formula, space group, case, measured, method, remark, result
ZnNi₂Mn, Pmmm, +4.5% [010]/[100] shear strain, -, DFT (PBEsol), -, calculated Eg 0.00 eV
CdPbSSe, R3m, +2% biaxial strain in the (10-10) plane, -, DFT (PBEsol), -, strain-induced change in total energy 4.990 meV/atom; half-trace of the in-plane stress tensor (compression negative) 1.756 GPa
RuRhCo2Al4, Pmm2, +1.6% uniaxial strain along [010], -, DFT (PBE), -, calculated Eg 0.00 eV
NbMnPb, P-62m, -, -, vdW-DF-cx, -, D(E) averaged from about 0.2 eV below to about 0.2 eV above EF 0.824 states/eV per atom; spin polarisation in the vicinity of the Fermi level -17.16 %; highest spin moment of any atom 3.082 μB
Mg₂Ca, I4/mmm, -, -, DFT (PBE), -, D(E) averaged from about 0.2 eV below to about 0.2 eV above EF 0.550 states/eV per atom
GaIn₃Te₂Se₂, P3m1, +2.4% isotropic strain within the (0001) plane, -, r2SCAN+D3(BJ), -, εzz (z normal to the (0001) plane) -1.545 %
WTe₂, -, 2D form, -, DFT (PBEsol), -, vacuum work function 4.41 eV
Al2GaPAs2, Imm2, -, -, MS2, -, calculated Eg 1.77 eV
Ga, I4̄3d, under uniaxial strain of -1.6% in the [111] direction, "unstrained Ga (Cmcm): volume = 18.63 Å³/atom (220 K, diffraction)", DFT (PBEsol), -, average volume per atom 17.8 Å³/atom
AgSn, P-6m2, -, -, DFT (PBEsol), -, D(E) averaged from about 0.2 eV below to about 0.2 eV above EF 0.343 states/eV per atom; average Fermi velocity 12.24 10⁵ m/s
Sb₂Te₃, -, 2D form, -, PET-OMAD-S (machine-learned potential), -, average in-plane Young's modulus of the sheet 40.32 N/m
Sb, Fm-3m, -, -, PBE+D3(BJ), -, D(E) averaged from about 0.2 eV below to about 0.2 eV above EF 0.686 states/eV per atom; average Fermi velocity 14.12 10⁵ m/s
Al₅Cu, P3̄m1, under uniaxial strain of -1.5% in the [0001] direction, -, DFT (PBEsol), -, cell parameter a 2.822 Å; lattice constant c 26.46 Å; density 3.611 g/cm³; average distance from each atom to its closest neighbor 2.694 Å; d_min(Al–first shell) 2.565 Å; maximum distance from Al to its first-shell neighbors 2.848 Å
ScSbSe₂Te, -, 2D form, -, hybrid DFT (HSE06), -, "calculated direct gap Eg,dir 1.817 eV"
FeCo3, Cmmm, -, -, DFT (PBE), -, D(E) averaged from about 0.2 eV below to about 0.2 eV above EF 0.986 states/eV per atom; average Fermi velocity 3.103 10⁵ m/s; spin polarisation in the vicinity of the Fermi level -66.01 %; highest spin moment of any atom 2.487 μB
SnGeS2, P4/mmm, -, -, DFT (PBEsol), doubtful, G_VRH 38.67 GPa; VRH-averaged elastic modulus E 96.75 GPa; elastic tensor component C11 112.0 GPa; elastic tensor component C12 66.87 GPa; elastic tensor component C13 13.67 GPa; elastic tensor component C33 170.6 GPa
Ni₅Pt₃CoFe₃, Pmmm, -, -, DFT (PBEsol), -, cell parameter a 3.635 Å; b-axis lattice constant 3.654 Å; lattice constant c 10.79 Å; density 12.80 g/cm³; average distance from each atom to its closest neighbor 2.512 Å
FePbO₂, P4/mmm, -, -, DFT (PBE), -, density 8.560 g/cm³; average distance from each atom to its closest neighbor 2.138 Å; cell parameter a 3.893 Å; lattice constant c 3.776 Å; average of the 8 shortest interatomic distances from the Pb site 2.712 Å
ZnHgSeTe, R3m, -1.2% isotropic strain within the (0001) plane, -, DFT (PBE), -, lowest optical phonon frequency at Γ (imaginary shown as negative) 29.62 cm^-1
Ir₅B₄, P6₃/mmc, -, -, DFT (PBEsol), -, cell parameter a 3.509 Å; lattice constant c 18.60 Å; density 16.82 g/cm³; average distance from each atom to its closest neighbor 2.137 Å; d_min(B–first shell) 2.068 Å; maximum distance from B to its first-shell neighbors 2.407 Å
CoIr, R3̄m, -, -, r2SCAN+rVV10, not the ground state, calculated Eg 0.00 eV
W₂NbTaS₈, Cmmm, +3% [001]/[100] shear strain, -, DFT (PBE), -, D(E) averaged from about 0.4 eV below to about 0.4 eV above EF 0.435 states/eV per atom
ScInN₂, P3m1, constrained to the InGaN₂ lattice, -, DFT (PBEsol), -, lowest optical phonon frequency at Γ (imaginary shown as negative) 91.69 cm^-1
In2GaSeS3, P3m1, at 6 GPa, -, PBE+D3, -, D(E) averaged from about 0.2 eV below to about 0.2 eV above EF 0.450 states/eV per atom